Within HSE06, ZrSn2O6 (Cmmm, No. 65) is found to have a calculated band gap Eg of 3.32 eV.
K2BaO2 (P-3m1, No. 164) was studied in r2SCAN+rVV10, where its calculated band gap Eg equals 2.76 eV.
thallium indium disulfide (TlInS2) (R-3m, No. 166) was studied in an optimally tuned hybrid with spin-orbit coupling, where its calculated band gap Eg equals 1.27 eV. Experimentally, TlInS2 (monoclinic layered, C2/c) has a band gap of 2.23 eV (300 K, optical measurements).
Within HSE06, Hg3(SO4)S2 (Cm, No. 8) is found to have a calculated band gap Eg of 3.56 eV.
CuZnGeSi2As5 (P1, No. 1) was studied in HSE06, where its calculated band gap Eg equals 1.09 eV.
Within DD-r2SCANH with spin-orbit coupling, double perovskite Cs2AgAsCl6 is found to have a calculated band gap Eg of 2.77 eV.
Hf2Pt (I4/mmm, No. 139) was studied in r2SCAN, where its calculated band gap Eg equals 0.00 eV.
cadmium hydroxychloride (Cd(OH)Cl) (P63mc, No. 186) was studied in HSE06, where its calculated band gap Eg equals 4.06 eV.